With MACE-MPA-0 (machine-learned potential), we obtain for Cu4CrFeSi2Se8 (Amm2) a transverse sound velocity vt of the polycrystalline aggregate of 1.959 km s⁻¹ and a θD from elastic constants of 234.9 K. Calculations on a neutral K interstitial in KHg2AlS4 (I222) (32-atom cell) with LDA yield a calculated widest DOS gap near the Fermi level EF of 0.961 eV and a calculated electronic gap between occupied and empty levels of 0.000 eV. With LDA, we obtain for Pb at the Ga position (site 1 of 3) in La2Pd3InGa4 (C222) (1 in 12) a DOS within ~0.4 eV of EF of 0.560 states/eV per atom. Calculations on MgHgSe2 (Pmn21) with PBEsol yield a ΔEf of -0.69 eV atom⁻¹. With PBEsol, we obtain for InTaO4(001) surface (C2/m) (19.9 Å film) a surface energy σ of 1.10 J m⁻². With PBEsol, we obtain for the (010) surface of BaCaFeN2 (C2/m) (4.9 Å film) (remark: not the ground state) a DOS within ~0.2 eV of EF of 0.531 states/eV per atom, a spin polarization near EF of 37.30 % and a highest spin magnetic moment among all atomic sites of 1.073 μ_B. Calculations on BaHAt(100) surface (P4/nmm) (9.4 Å film) with HSE06 yield a film thickness t from the outermost nuclear positions of 7.562 Å and a minimum interatomic distance of 2.588 Å. Calculations on Ge2BiSb3Te8 (Cm) with rev-vdW-DF2 yield a calculated band-gap energy of 0.25 eV. Calculations on V5Mo4Rh (P4/mmm) with PBEsol yield a minimum optical phonon frequency ω_min at the Γ point (imaginary modes negative) of 52.73 cm-1. Calculations on Nb2WCrC2(110) surface (P4mm) (4.4 Å film) with BLYP (remark: doubtful: it includes the strain energy of another functional's geometry) yield a surface energy σ of 1.80 J m⁻². With r2SCAN+SOC, we obtain for the (100) surface of ZrNi2Al5 (I4/mmm) (4.0 Å film) (remark: doubtful: it includes the strain energy of another functional's geometry) a surface energy σ of 1.94 J m⁻². With HSE06, we obtain for ScFe2Pt9 (P4/mmm) (remark: not the ground state) an elastic modulus C13 of 187.4 GPa, an elastic modulus C33 of 340.8 GPa, an elastic modulus C44 of 143.0 GPa, a highest spin magnetic moment among all atomic sites of 3.872 μ_B and a polycrystalline Poisson's ratio ν (Hill average) of 0.300. Calculations on In5As2Sb3 (Cm) with r2SCAN yield an a of 7.807 Å, a b lattice parameter of 22.54 Å and a unit cell dimension c of 4.514 Å. Calculations on the (100) surface of K2MgH4 (I4/mmm) (10.0 Å film) with PBEsol yield a conduction band minimum below the vacuum level of 0.89 eV. Calculations on Ga at the Si position (4-fold site) in Sr2Pd4CuSi3 (P-4m2) (1 in 12) with PBEsol yield a substitution energy of 0.01 eV. Calculations on V3CrSe8 (R-3m) with r2SCAN+rVV10 yield a calculated band-gap energy of 0.00 eV. Calculations on In at the Hf position (13-fold site) in Hf5Te4 (I4/m) (1 in 15) with r2SCAN+SOC yield a DOS within ~0.4 eV of EF of 0.520 states/eV per atom. With HSE06, we obtain for a neutral B interstitial in HfV2P (Cmcm) (24-atom cell) a DOS within ~0.4 eV of EF of 0.354 states/eV per atom. Calculations on Mn substituting for Cr in NaCrSe2 (P-3m1) (1 in 9) with r2SCAN yield a substitution energy of 0.53 eV. With rMS-RPBEl, we obtain for Zn2Cr3O8 (C2/m) (remark: doubtful: it includes the strain energy of another functional's geometry) a ΔEf of -1.56 eV atom⁻¹. Calculations on Hf2WGa2(100) surface (P4/mbm) (13.8 Å film) with LDA yield a DOS within ~0.2 eV of EF of 0.864 states/eV per atom. Calculations on LaZrCu(001) surface (Cmcm) (7.4 Å film) with PBEsol yield a WF of 3.54 eV. Calculations on Y2PTe(11-20) surface (P63/mmc) (6.1 Å film) with PET-OMat-S (machine-learned potential) yield a surface energy σ of 1.12 J m⁻². Calculations on CoPd2Se4 (C2/m) with PET-OMat-S (machine-learned potential) yield a polycrystalline shear modulus in the Voigt-Reuss-Hill approximation of 26.72 GPa, a VRH Young's modulus of 73.00 GPa, a maximum zone-centre vibrational frequency of the computational cell of 207.9 cm-1, a mixing enthalpy with respect to C2/m Pd3Se4 and C2/m Co3Se4 of 16.29 meV per atom, a polycrystalline Poisson's ratio ν (Hill average) of 0.366 and a polycrystalline longitudinal sound velocity of 4.075 km s⁻¹. With optB86b-vdW, we obtain for InAl5P3As3 (P3m1) a DOS within ~0.4 eV of EF of 0.255 states/eV per atom. With r2SCAN, we obtain for TbZrSb (I4/mmm) a DOS within ~0.2 eV of EF of 1.056 states/eV per atom, a spin polarization near EF of -47.15 % and a highest spin magnetic moment among all atomic sites of 6.195 μ_B. As measured, it has an ordered moment of 5.6 μB (powder, for Tb, 2 K, neutron diffraction). Calculations on Zr4NbC4 (I4/m) with r2SCAN yield a ΔEf of -0.91 eV atom⁻¹. With HSEsol, we obtain for Pb3ZnSTe3 (Amm2) a calculated band-gap energy of 1.11 eV. With PBEsol, we obtain for a neutral Fe-on-Co antisite defect (next to 12 Co) in FeCo7 (Fm-3m) (32-atom cell, Fe-rich) a defect formation enthalpy ΔHf of 0.05 eV. With r2SCAN, we obtain for LaNiRuGe2(100) surface (I-4m2) (8.1 Å film) (remark: doubtful: the cells may differ in a second way, such as a distortion that only some of them made, so their differences needn't come from the stated change) a DOS within ~0.2 eV of EF of 0.514 states/eV per atom. Calculations on a neutral Sn-on-Ta antisite defect in Ti3TaSn2 (P-3m1) (54-atom cell) with HSE06 yield a DOS within ~0.4 eV of EF of 0.577 states/eV per atom. With r2SCAN+rVV10, we obtain for LaY2IrO7 (Cmcm) a DOS within ~0.4 eV of EF of 0.211 states/eV per atom, a spin polarization near EF of -66.52 % and a highest spin magnetic moment among all atomic sites of 0.991 μ_B.